Simulation summary

DFT-r2SCAN predicts that SrMg₉Ag₂ in P6/mmm has a lattice constant a of 9.659 Å and a lattice constant c of 3.512 Å.
DFT-r2SCAN predicts that Hf3NbTi2C6 in C2/m has a lattice constant a of 16.58 Å, a lattice constant b of 3.195 Å and a lattice constant c of 5.525 Å.
DFT-r2SCAN predicts that a S_{As} center (site 5 of 6) in In₇As₆Sb in P1 (on 1 of 12 sublattice sites) has a lattice constant a of 4.387 Å, a lattice constant b of 9.751 Å, a lattice constant c of 10.71 Å, a mean distance from the doped site to its 4 nearest neighbours of 2.677 Å and a change in volume per atom of 0.378 %.
DFT-r2SCAN predicts that CoAlGe in P4/nmm has a lattice constant a of 3.924 Å and a lattice constant c of 5.481 Å.
DFT-HSE06 predicts that MgSc₆HfO₁₂ in C2 has a lattice constant a of 11.85 Å, a lattice constant b of 8.635 Å and a lattice constant c of 5.827 Å.
DFT-PBEsol predicts that Ni₃Cu in Imm2 has a lattice constant a of 2.455 Å, a lattice constant b of 8.078 Å and a lattice constant c of 4.276 Å.
DFT-r2SCAN predicts that LaCuSe2 in P21/c has a lattice constant a of 6.852 Å, a lattice constant b of 7.594 Å and a lattice constant c of 7.244 Å. When it is measured, a = 6.814, b = 7.582, c = 7.205 Å (153 K, X-ray diffraction, on the paper's own axes).
DFT-r2SCAN predicts that fluorite-type purple gold has a lattice constant a of 6.005 Å. When it is measured, a = 6 Å (face-centred cubic).